{"compound": "hexagonal AgAuY2O4", "space_group": "P-6m2", "method": "LAK", "calculated E_g^dir [eV]": 3.135}
{"compound": "cubic TaVCo4", "space_group": "F-43m", "system": "-3.6% axial strain in the [001] direction", "method": "CHGNet 0.3.0 (machine-learned potential)", "elastic strain energy [meV/atom]": 5.113, "uniaxial normal stress (compression negative) [GPa]": -4.106}
{"compound": "trigonal InGaAlSb3", "space_group": "P3m1", "system": "ε_biax = -1.2% in the (0001) plane", "method": "PBEsol", "a [angstrom]": 4.368, "c [angstrom]": 10.92, "crystal density [g/cc]": 5.308, "mean nearest-neighbor separation [angstrom]": 2.670, "shortest center-to-vertex distance in the Ga coordination polyhedron [angstrom]": 2.653, "largest Ga–ligand distance in the first coordination shell [angstrom]": 2.664}
{"compound": "Pb2SSe", "space_group": "P4/mmm", "method": "BLYP", "remark": "without LO-TO splitting", "ω_max(Γ) [1/cm]": 90}
{"compound": "orthorhombic TaWMoP3", "space_group": "Amm2", "method": "PET-OMat-S (machine-learned potential)", "shear modulus (VRH average) [GPa]": 130.6, "polycrystalline Young's modulus (Hill) [GPa]": 324.4, "Voigt-Reuss-Hill Poisson ratio ν_VRH": 0.242, "longitudinal wave velocity of the polycrystalline aggregate [km s⁻¹]": 6.130, "aggregate shear-wave velocity V_S [km s⁻¹]": 3.578, "Debye characteristic temperature from elastic data [K]": 478.9}
{"compound": "orthorhombic ordered PbS0.25Se0.75", "space_group": "Pmm2", "method": "PBE", "remark": "doubtful: the gap is so narrow that the bands may be inverted", "conduction-band effective mass [mₑ]": 0.13}
{"compound": "ZrO2", "space_group": "Pca21", "method": "PBEsol", "crystal density [g/cc]": 6.079, "mean nearest-neighbor separation [angstrom]": 2.065, "a [angstrom]": 5.257, "b-axis lattice constant [angstrom]": 5.050, "c [angstrom]": 5.071, "smallest separation between any zirconium atom and another atom [angstrom]": 2.035, "observed": "a = 5.26, b = 5.068, c = 5.077 Å (diffraction, on the paper's own axes); ZrO2 (monoclinic, P21/c): density 5.83 g/cm³ (theoretical density)"}
{"compound": "hexagonal SbNbP2Cl2", "space_group": "P-6m2", "system": "at 0.5 GPa", "method": "PBE+D3(BJ)", "a [angstrom]": 3.689, "c [angstrom]": 11.87, "crystal density [g/cc]": 4.126, "mean nearest-neighbor separation [angstrom]": 2.651, "shortest center-to-vertex distance in the Cl coordination polyhedron [angstrom]": 2.905, "largest Cl–ligand distance in the first coordination shell [angstrom]": 2.905}
{"compound": "rhombohedral PdAu", "space_group": "R-3m", "system": "ε_biax = -1.5% in the (10-10) plane", "method": "PET-OMAD-S (machine-learned potential)", "average volume per atom [Å³/atom]": 15.5}
{"compound": "tetragonal MgCu2", "space_group": "I4/mmm", "method": "r²SCAN", "density of states N(E) averaged over approximately E_F ± 0.2 eV [states/eV per atom]": 0.319, "average band velocity magnitude at E_F [10⁵ m/s]": 10.41}
{"compound": "Cd6S5Se", "space_group": "Cm", "system": "+2% biaxial strain in the (001) plane", "method": "Stillinger-Weber (force field)", "average volume per atom [Å³/atom]": 26.0}
{"compound": "hexagonal Si2CGe", "space_group": "P-6m2", "system": "at 8 GPa", "method": "rev-vdW-DF2", "crystal density [g/cc]": 4.057, "mean nearest-neighbor separation [angstrom]": 2.224, "shortest center-to-vertex distance in the Ge coordination polyhedron [angstrom]": 2.207, "largest Ge–ligand distance in the first coordination shell [angstrom]": 2.242, "volumetric change [%]": -31.70}
{"compound": "w-AlN", "method": "PBE", "average volume per atom [Å³/atom]": 10.7, "observed": "volume 10.43 Å³/atom (diffraction)"}
{"compound": "orthorhombic NbVO4", "space_group": "Cmmm", "system": "biaxially strained by +2.25% in the (001) plane, cell otherwise fixed", "method": "PBEsol", "remark": "not the ground state; doubtful", "density of states N(E) averaged over approximately E_F ± 0.4 eV [states/eV per atom]": 0.688}
{"compound": "Al4P2AsSb", "space_group": "Pmm2", "system": "+1.5% uniaxial strain along [100], other dimensions held", "method": "PBEsol", "calculated E_g^dir [eV]": 0.733}
{"compound": "SnReSe4", "space_group": "P-6m2", "method": "r²SCAN+rVV10", "density of states N(E) averaged over approximately E_F ± 0.2 eV [states/eV per atom]": 0.454}
{"compound": "trigonal ordered Cd0.5Zn0.5Se", "space_group": "P3m1", "method": "Stillinger-Weber (force field)", "shear modulus (VRH average) [GPa]": 30.08, "polycrystalline Young's modulus (Hill) [GPa]": 77.37, "elastic constant C11 [GPa]": 112.2, "elastic constant C12 [GPa]": 43.29, "elastic constant C13 [GPa]": 34.61, "elastic constant C33 [GPa]": 95.79}
{"compound": "tetragonal MgPb4SSe4", "space_group": "I4mm", "system": "ε_biax = +0.8% in the (110) plane", "method": "PBE", "perpendicular strain ε_⊥ along the (110) normal [%]": -0.157}
{"compound": "rhombohedral AgLi6BiO6", "space_group": "R-3m", "method": "revPBE+D3(BJ)", "remark": "doubtful: it includes the strain energy of another functional's geometry", "E_f [eV atom⁻¹]": -1.52}
{"compound": "rhombohedral Ca3InCrO6", "space_group": "R-3c", "method": "PBE+U", "E_f [eV atom⁻¹]": -2.79}
{"compound": "anti-CdI2-type CTa2", "method": "PBEsol", "compression modulus [GPa]": 274}
{"compound": "trigonal ordered In0.5Ga0.5S", "space_group": "P3m1", "method": "LDA", "average volume per atom [Å³/atom]": 22.7}
{"compound": "monoclinic ordered Ge0.75Si0.25O2", "space_group": "C2", "system": "ε_biax = +1% in the (001) plane", "method": "PBEsol", "hole effective mass (harmonic mean over directions) [mₑ]": 2.784, "elastic strain energy [meV/atom]": 0.215, "mean in-plane stress σ_∥ (positive = tensile) [GPa]": 0.450}
{"compound": "Mg4As2Te", "space_group": "P-6m2", "system": "on the lattice of Mg4As2Se", "method": "HSE06+D3(BJ)-ATM", "calculated VBM–CBM gap [eV]": 1.56}